Computed values

Compound & Symmetry & Case & Method & Result & measured \\
\hline
Au$_3$Rb$_3$Sb$_2$ & R-3m, no. 166 & - & RPBE & calculated smallest direct gap 1.318 eV & - \\
AlSc$_2$YN$_4$ & C2/m, no. 12 & (100)-plane biaxial strain: +2% & PBE & volume 12.1 Å³/atom & - \\
ZrTiSe4 & P2/m & +1.5% biaxial strain in the (100) plane & PBE+D3(BJ) & volume 22.9 Å³/atom & unstrained ZrTiSe4 (P2/m): volume = 23.13 Å³/atom (diffraction) \\
V$_2$Hf$_3$Se$_6$Te$_4$ & P3m1, no. 156 & - & PBE+D3(BJ) & formation energy -0.89 eV/atom & - \\